DFT results

At the DFT-PBEsol level, an oxygen atom occupying a nitrogen lattice site (O(N)) (site 1 of 2) in CaCd2C3N6 (#12) (doped with 8.33% oxygen) shows a calculated largest energy gap near the Fermi level of 2.207 eV and a calculated HOMO-LUMO gap of 0.000 eV.
According to HSE06@PBE, Ga4As3P (#8) has a calculated largest energy gap near the Fermi level of 1.513 eV and a calculated HOMO-LUMO gap of 1.513 eV. In the lab, Ga4As3P (alloy, F-43m) shows a band gap of 1.72 eV (film, photoluminescence).
According to LAK, neutral interstitial mercury (Hg(i)) in MgHgTe2 (#160) (supercell of 28 atoms) has a calculated largest energy gap near the Fermi level of 0.580 eV and a calculated HOMO-LUMO gap of 0.580 eV.
At the HSE06@PBE level, a neutral Ge-on-Si antisite in Ge5Si (P3m1) (24-atom cell) (remark: doubtful: the step to a band edge, which was taken from another method's bands, may not hold here) shows a calculated largest energy gap near the Fermi level of 0.832 eV and a calculated HOMO-LUMO gap of 0.832 eV.
According to DFT-HSE06, a two-dimensional structure of HfS3 has a calculated largest energy gap near the Fermi level of 1.938 eV and a calculated HOMO-LUMO gap of 1.938 eV.
At the DFT-PBE level, a neutral missing oxygen atom (v(O)) (site 2 of 2) in HfZrGe2O8 (#82) (supercell of 24 atoms) shows a calculated largest energy gap near the Fermi level of 2.634 eV and a calculated HOMO-LUMO gap of 2.634 eV.
At the DFT-PBEsol level, a neutral missing sulfur atom (v(S)) (next to 3 Hf) in a sheet of Hf2SnS6 (supercell of 27 atoms) shows a calculated largest energy gap near the Fermi level of 1.067 eV and a calculated HOMO-LUMO gap of 0.000 eV.
According to LDA+U, Cu2O (Pn-3m) has a calculated largest energy gap near the Fermi level of 0.648 eV and a calculated HOMO-LUMO gap of 0.648 eV. Experimentally, it has a band gap of 2.17 eV (cuprite).
At the DFT-PBE level, Mg substituting for Al (site 1 of 2) in Ga3AlSb4 (Cm) (1 in 4) shows a calculated largest energy gap near the Fermi level of 0.240 eV and a calculated HOMO-LUMO gap of 0.000 eV.
According to HSE06@PBE, a neutral missing sulfur atom (v(S)) (next to 2 Cd and 2 Mg) in MgCd5S3Te3 (#6) (supercell of 24 atoms) has a calculated largest energy gap near the Fermi level of 1.622 eV and a calculated HOMO-LUMO gap of 1.622 eV.
At the DFT-PBEsol level, a neutral Ga vacancy (site 4 of 4) in Ga4AlAs5 (R3m) (40-atom cell) shows a calculated largest energy gap near the Fermi level of 0.386 eV and a calculated HOMO-LUMO gap of 0.000 eV. Experimentally, Al0.2Ga0.8As (alloy, F-43m) has a band gap of 1.7 eV (film, host layers of quantum well solar cell).
At the HSE06@PBE level, a neutral aluminum-on-gallium antisite (Al(Ga)) (4-fold site) in GaAlO3 (#8) (supercell of 30 atoms) shows a calculated largest energy gap near the Fermi level of 4.900 eV and a calculated HOMO-LUMO gap of 4.900 eV. Experiment gives GaAlO3 (alloy, R-3c) a band gap of 6.45 eV (film, XPS energy-loss onset).
According to HSE06@PBE, a neutral silicon-on-lead antisite (Si(Pb)) (site 1 of 2) in Pb6SiO8 (#186) (supercell of 30 atoms) has a calculated largest energy gap near the Fermi level of 2.237 eV and a calculated HOMO-LUMO gap of 2.237 eV.
According to PBE0@PBE, Ge2SSe (Pmn21) has a calculated largest energy gap near the Fermi level of 2.034 eV and a calculated HOMO-LUMO gap of 2.034 eV. Experiment gives Ge2SSe (alloy, Pnma) a band gap of 1.38 eV (polarised absorption and photoreflectance).
At the HSE06@PBE level, a neutral missing tellurium atom (v(Te)) (site 3 of 6) in CdZnTe2 (#156) (supercell of 36 atoms) shows a calculated largest energy gap near the Fermi level of 1.456 eV and a calculated HOMO-LUMO gap of 1.456 eV.
According to PBE0@PBE, Ga4AsP3 (#215) has a calculated largest energy gap near the Fermi level of 2.576 eV and a calculated HOMO-LUMO gap of 2.576 eV. As measured, GaP0.75As0.25 (alloy, F-43m) has a band gap of 2.12 eV (300 K, indirect, single-crystal epitaxial film, optical measurement).
According to DFT (LDA), MnZnS2 (#8) has a calculated largest energy gap near the Fermi level of 0.882 eV and a calculated HOMO-LUMO gap of 0.882 eV.
At the MS2 level, a neutral missing phosphorus atom (v(P)) in AgPS3 (#12) (supercell of 30 atoms) shows a calculated largest energy gap near the Fermi level of 1.154 eV and a calculated HOMO-LUMO gap of 0.319 eV.
According to mBJ, Bi2FeAlO6 (#146) has a calculated largest energy gap near the Fermi level of 2.191 eV and a calculated HOMO-LUMO gap of 2.191 eV.
At the DFT-PBEsol level, Ga8PAs7 (#6) shows a calculated largest energy gap near the Fermi level of 0.280 eV and a calculated HOMO-LUMO gap of 0.280 eV.
According to DFT-r2SCAN, an antimony atom occupying a sulfur lattice site (Sb(S)) (site 1 of 3) in wurtzite-stannite Ag2ZnSnS4 (site fraction 1/16) has a calculated largest energy gap near the Fermi level of 0.322 eV and a calculated HOMO-LUMO gap of 0.322 eV.
According to SCAN, a neutral indium-on-scandium antisite (In(Sc)) in ScInAl2O6 (#146) (supercell of 40 atoms) has a calculated largest energy gap near the Fermi level of 4.078 eV and a calculated HOMO-LUMO gap of 4.078 eV.
According to HSE06@PBE, MgZnO2 (Cmmm) has a calculated largest energy gap near the Fermi level of 3.678 eV and a calculated HOMO-LUMO gap of 3.678 eV. When MgZnO2 (alloy, P63mc) is measured, the band gap is 4.5 eV (film).
At the HSEsol level, a vanadium atom occupying a zirconium lattice site (site 1 of 2) in a sheet of Zr2N2ClBr (site fraction 1/8) (remark: doubtful) shows a calculated largest energy gap near the Fermi level of 2.142 eV and a cell spin magnetic moment of 1 μ_B.
At the DFT (LDA) level, Al6PAs2Sb3 (#156) shows a calculated largest energy gap near the Fermi level of 0.416 eV and a calculated HOMO-LUMO gap of 0.416 eV.
According to HSE06@PBE, a neutral Te interstitial in Mo3S4SeTe (Cm) (27-atom cell) has a calculated largest energy gap near the Fermi level of 1.019 eV and a calculated HOMO-LUMO gap of 1.019 eV.
At the DFT-r2SCAN level, Ge3Si (#12) shows a calculated largest energy gap near the Fermi level of 0.598 eV and a calculated HOMO-LUMO gap of 0.598 eV.
According to DFT-HSE06, zinc-blende SiGe (F-43m) has a calculated largest energy gap near the Fermi level of 1.318 eV and a calculated HOMO-LUMO gap of 1.318 eV. In experiments on Si0.5Ge0.5 (alloy, amorphous), the optical gap is 1.43 eV (film, hydrogenated a-Si,Ge:H, about 50 at.% Ge, magnetron sputtered, Tauc plot).
At the r²SCAN+D3(BJ) level, a neutral Se vacancy (next to 3 W) in WMoSe4 (P-6m2) (24-atom cell) shows a calculated largest energy gap near the Fermi level of 0.665 eV and a calculated HOMO-LUMO gap of 0.665 eV. In experiments on Mo0.5W0.5Se2 (monolayer, P63/mmc), the optical gap is 1.57 eV (monolayer, 300 K, photoluminescence).
At the DFT-HSE06 level, a neutral N vacancy (site 4 of 4) in Sn3N4 (P31c) (28-atom cell) shows a calculated largest energy gap near the Fermi level of 1.599 eV and a calculated HOMO-LUMO gap of 0.000 eV. As measured, undoped Sn3N4 (γ, spinel, Fd-3m) has a band gap of 1.55 eV.
According to HSE03, ScInN2 (#10) has a calculated largest energy gap near the Fermi level of 2.517 eV and a calculated HOMO-LUMO gap of 2.517 eV.
According to DFT-HSE06, a neutral missing antimony atom (v(Sb)) in K3Au3Sb2 (#166) (supercell of 32 atoms) has a calculated largest energy gap near the Fermi level of 0.980 eV, a calculated HOMO-LUMO gap of 0.171 eV and a highest spin moment of any atom of 0.020 μ_B.